Computed values

| Compound | Symmetry | System | Theory | E$_{form}$ [eV/atom] | experiment |
|---|---|---|---|---|---|
| Ti$_2$Sc$_2$O$_7$ | Fd-3m, No. 227 | - | r2SCAN+U | -3.51 | - |
| RhNi$_3$Si$_4$ | P2$_1$/m, No. 11 | - | DFT-r2SCAN | -0.56 | - |
| Sc5Ir3 | P63/mcm | - | DFT-r2SCAN | -0.88 | - |
| RhCuGa2 | Cmme | - | DFT-r2SCAN | -0.47 | - |
| cubic InN | - | - | DFT-HSE06 | 0.09 | InN (P63mc): formation enthalpy -4.2 kcal/mol (298 K) |
| RhSr$_2$O$_4$ | I4$_1$/acd, No. 142 | - | DFT-r2SCAN | -2.23 | - |
| Bi$_2$Tl | P6/mmm, No. 191 | - | r2SCAN+rVV10 | 0.00 | - |
| Ce₂PbC₂ | C2/c | - | DFT-r2SCAN | -0.47 | - |
| Cd$_2$HgTe$_2$Se | Cm, No. 8 | - | r2SCAN+rVV10 | -0.45 | - |
| Pt7Ge | I-42m | - | DFT-r2SCAN | -0.12 | - |
| Ga$_2$MnS$_4$ | I-4, No. 82 | - | DFT-r2SCAN | -0.92 | - |
| AlZnSbTe | Pmm2, No. 25 | - | r2SCAN+rVV10 | -0.34 | - |
| Ca$_{26}$KO$_{27}$ | Fm-3m, No. 225 | - | DFT-r2SCAN | -3.11 | - |
| Ba2VSe4 | Pnma | - | DFT-r2SCAN | -1.73 | - |
| Ni$_5$ZrB$_2$ | Immm, No. 71 | - | DFT-r2SCAN | -0.46 | - |
| TlCa$_6$Li$_2$ | P-62m, No. 189 | - | DFT-r2SCAN | -0.12 | - |
| tetragonal GaAgS$_2$ | - | - | r2SCAN+rVV10 | -0.62 | formation enthalpy -302.8 kJ/mol, or -0.7846 eV/atom (298 K, EMF) |
| wurtz-stannite SnCdLi$_2$S$_4$ | - | - | HSE06+D3 | -1.01 | - |
| GaPd$_4$Ge$_3$ | Pm, No. 6 | - | DFT-r2SCAN | -0.48 | - |
| AuSn8W7O32 | P1 | - | DFT-r2SCAN | -1.84 | - |
| monoclinic Cu$_2$GeS$_3$ | Cc, No. 9 | - | DFT-r2SCAN | -0.41 | formation enthalpy -214 kJ/mol (by electromotive force measurements) |
| Sr$_{24}$Sb$_8$B$_8$TeO$_{23}$ | Amm2, No. 38 | - | r2SCANh | -2.49 | - |
| Ba$_4$LiB$_3$N$_6$ | Im-3m, No. 229 | - | DFT-r2SCAN | -1.17 | - |
| CuAu-I-type IrMn | - | - | DFT-r2SCAN | -0.47 | - |
| SrTeS₃ | Pna2₁ | - | r2SCAN+rVV10 | -1.01 | - |
| AgBSe2 | I-42d | - | r2SCAN+rVV10 | -0.13 | - |
| Al$_3$Ga$_{28}$TlO$_{48}$ | P1, No. 1 | - | r2SCANh | -2.17 | - |
| Sc$_3$Se$_4$ | Cmmm, No. 65 | - | r2SCAN+rVV10 | -1.98 | - |
| Al$_6$Co$_5$ | Immm, No. 71 | - | DFT-PBEsol | -0.55 | - |
| Ho2NiIn | Cmcm | - | DFT-r2SCAN | -0.50 | - |
| Ir$_5$NiSc$_2$B$_2$ | P4/mbm, No. 127 | non-spin-polarized | DFT-r2SCAN | -0.74 | - |
| Pd$_7$Fe$_5$ | C2/m, No. 12 | - | DFT-r2SCAN | -0.11 | - |